Computed values

We ran rev-vdW-DF2 on β-brass (CuZn) and found that its bulk modulus is 121 GPa. Measurements on CuZn (Pm-3m) find a bulk modulus of 116.2 GPa (298 K, adiabatic).
We ran RPA on rock-salt TbN (structure relaxed at the r²SCAN level) and found that its bulk modulus is 174 GPa. When it is measured, the bulk modulus is 176 GPa (high-pressure X-ray powder diffraction to 43 GPa).
When Mn3Sn (P63/mmc) is calculated with r²SCAN, Reuss's bound at 300 K, the bulk modulus is 66 GPa. Measurements on it find a bulk modulus of 64.5 GPa (hexagonal kagome, antiferromagnetic, single crystal, 300 K, resonant ultrasound spectroscopy).
When cubic PtAs$_{2}$ (Pa$\bar{3}$) is calculated with DFT-PBEsol, the bulk modulus is 156 GPa. In the lab, it shows a bulk modulus of 224 GPa (cubic pyrite, powder, synchrotron X-ray diffraction in diamond anvil cell).
When epsilon-FeSi is calculated with vdW-DF3-opt2, the bulk modulus is 222 GPa. When it is measured, the bulk modulus is 176 GPa (B20, single crystal, single-crystal X-ray diffraction).
We ran DFT-HSE06 on zinc-blende AlP and found that its bulk modulus is 90 GPa. In experiments on it, the bulk modulus is 95 GPa.
We ran vdW-DF-cx on Au (Fm-3m) and found that its bulk modulus is 169 GPa. Experiment gives Au (Fm-3m) a bulk modulus of 173.2 GPa (298 K, isothermal).
We ran vdW-DF-cx on PbAlO(BO3) (Pnma) and found that its bulk modulus is 86 GPa.